In4AlAsSb4 (R3m) | PET-MAD-S 1.6 (machine-learned potential) | lowest optical phonon at the zone centre (negative if imaginary) 28.59 cm⁻¹
CsAuSe3 (C2/c) | r2SCAN+D4+SOC | volume 31.8 Å³ per atom [experiment: volume 31.67 Å³/atom (diffraction)]
HgBiSbF8 (Cm) | PBEsol | theoretical band gap 2.75 eV
B1 CaPo | r²SCAN | mean electronic relative permittivity 6.795 | long-wavelength refractive index (mean over directions) 2.607 | birefringence (extraordinary less ordinary index) 0.000
Hf2MoSiC4 (P3m1), +2.25% uniaxial strain along [1-100], other dimensions held | AM05 | density of states within about 0.2 eV of the Fermi level 0.304 states/eV per atom | energy relative to the unstrained cell 5.788 meV/atom | uniaxial stress, positive in tension 5.857 GPa
AgGa3As2Te2 (P-4m2) | r²SCAN | theoretical band gap 0.27 eV
SrPbF6 (Fm-3m), on the lattice of SrThF6 | DD-r2SCANH | theoretical smallest direct gap 10.07 eV
La6BiAsO12 (R-3) | vdW-DF-cx (remark: doubtful: it includes the strain energy of another functional's geometry) | formation energy -2.98 eV per atom
half-Heusler TiCoAs | optB88-vdW (remark: without LO-TO splitting) | highest zone-center phonon frequency 276 cm⁻¹
K4IClBr2 (I-4) | r²SCAN | volume 50.8 Å³ per atom
Ge3Si2C (P3m1) | GFN1-xTB (tight binding) | elastic constant C33 165.8 GPa | elastic constant C44 31.01 GPa | Poisson's ratio (Hill average) 0.403 | Vickers hardness (empirical estimate) 2.684 GPa | longitudinal speed of sound in a polycrystal 5.241 km/s | transverse speed of sound in a polycrystal 2.113 km/s
Ba2MgO3 (Immm) | PBEsol+D3(BJ) | formation energy -2.65 eV per atom
Sr4Sc4In3Ga (I4mm), -1% [110] uniaxial strain | r²SCAN | lowest optical phonon at the zone centre (negative if imaginary) 62.37 cm⁻¹
MoIr (P-6m2) | PBEsol (remark: without LO-TO splitting) | highest zone-center phonon frequency 201 cm⁻¹
Sc4YAl3N8 (R3m) | HSE06 | mean electron effective mass 0.36 electron masses
Ti2NbC (C2/m) | HISS | volume 14.1 Å³ per atom
orthorhombic InVO4, under +0.75% shear between [010] and [001] | r²SCAN | lowest optical phonon at the zone centre (negative if imaginary) 107.6 cm⁻¹
Ba2Mg2Al5Ga (C222) | r2SCAN+D3(BJ)-ATM | density of states within about 0.4 eV of the Fermi level 0.345 states/eV per atom | energy of mixing from BaMgGa3 and BaMgAl3 in the I-4m2 structure 17.37 meV/atom
K2PdCl3Br (Amm2) | LC-ωPBE+SOC | highest zone-centre vibration of the computed cell 343.4 cm⁻¹
rock-salt CaO (Fm-3m), -0.8% [110] uniaxial strain | LDA | static dielectric constant 14.7 [experiment: unstrained CaO (Fm-3m): static permittivity 11.8 (283 K, dielectric measurement at 2 MHz)]
Ag2CuSi (P4/mmm) | rev-vdW-DF2 (remark: doubtful: it includes the strain energy of another functional's geometry) | formation energy 0.25 eV per atom
K3RbBeAs2 (R3m), using the K3RbBeP2 cell parameters | r²SCAN | mean distance to the nearest neighbour 2.764 Å | mean distance from the As site to its first shell of neighbours 2.052 Å
YPtPdIn (F-43m) | PET-OMat-S (machine-learned potential) | shear modulus (Hill average) 16.38 GPa | Young's modulus (Hill average) 46.89 GPa | elastic constant C11 128.6 GPa | elastic constant C12 105.3 GPa | elastic constant C44 20.57 GPa | Poisson's ratio (Hill average) 0.431
MoInOCl4 (C2) | LDA (remark: doubtful) | formation energy -1.32 eV per atom